DFT results

tetragonal vanadium manganese silicide (VMn<sub>2</sub>Si) in P4/mmm by PBEsol+SOC → magnetization M 0.20 μ_B/atom
trigonal Mo<sub>2</sub>NbSe<sub>2</sub>Te<sub>4</sub> in P3m1 by BEEF-vdW → calculated band gap 0.00 eV
hexagonal lithium beryllium phosphide (LiBeP) in P6<sub>3</sub>/mmc by r²SCAN → atomic volume 14.0 Å³/atom [experimental value: LiBeP (P4/nmm): volume = 13.15 Å³/atom (diffraction)]
trigonal GaAlCu<sub>3</sub>NiHf<sub>2</sub> in P3m1 by GGA-PBEsol → atomic volume 14.6 Å³/atom
orthorhombic lanthanum yttrium bismuth telluride (La<sub>2</sub>YBiTe<sub>2</sub>) in Imm2 by HSE → atomic volume 33.0 Å³/atom
trigonal Zn-Bi compound ZnBi<sub>2</sub> in P-3m1, strained +5.4% in shear between [1-100] and [0001] by optB88-vdW → average v<sub>F</sub> 6.601 10⁵ m/s, tangential stress 0.478 GPa
rhombohedral rubidium potassium copper phosphide (Rb<sub>2</sub>KCu<sub>3</sub>P<sub>2</sub>) in R-3m by PBEsol+D3(BJ) → hole effective mass (harmonic mean over directions) 1.093 m_e
rhombohedral ZrFeBiSrO<sub>6</sub> in R3 by TASK (remark: not the ground state; doubtful) → conduction-band effective mass 3.64 m_e
monoclinic Cd<sub>2</sub>Pb<sub>2</sub>SSe<sub>3</sub> in Cm, under an applied pressure of 4.5 GPa by r²SCAN → hole effective mass (harmonic mean over directions) 0.474 m_e
cubic Sc-Mn compound ScMn<sub>2</sub> in Fd-3m, at the lattice parameters of ScOs<sub>2</sub> by GGA-PBEsol → mean distance to the closest neighbouring atom 2.736 Å, average nearest-neighbor distance at the 6-coordinate Mn site 2.587 Å
hexagonal Sr-Ir-In compound SrIr<sub>3</sub>In<sub>2</sub> in P6/mmm by LDA → DOS within ~0.2 eV of E<sub>F</sub> 0.652 states/eV per atom
orthorhombic cesium gold oxide (CsAuO) in Cmcm by GGA-PBEsol (remark: doubtful) → hole effective mass (harmonic mean over directions) 1.845 m_e
orthorhombic Fe-Co-Pd-Ni compound Fe<sub>3</sub>Co<sub>3</sub>PdNi<sub>5</sub> in Pmm2, under an applied pressure of 12 GPa by GGA-PBEsol → a-axis length 3.475 Å, unit cell dimension b 3.512 Å, c lattice constant 10.37 Å, volumetric mass density 9.761 g cm⁻³, mean distance to the closest neighbouring atom 2.426 Å, minimum first-shell distance around Co 2.409 Å
NaSeO4 in P-1 by MVS (remark: doubtful) → hole effective mass (harmonic mean over directions) 8.582 m_e
hexagonal lithium barium copper arsenide (LiBa<sub>2</sub>CuAs<sub>2</sub>) in P-6m2 by N12 → atomic volume 25.2 Å³/atom
monoclinic C<sub>3</sub>H<sub>6</sub>NSb in C2/c, under an applied pressure of 2 GPa by DD-RSH-CAM → calculated lowest direct bandgap 5.319 eV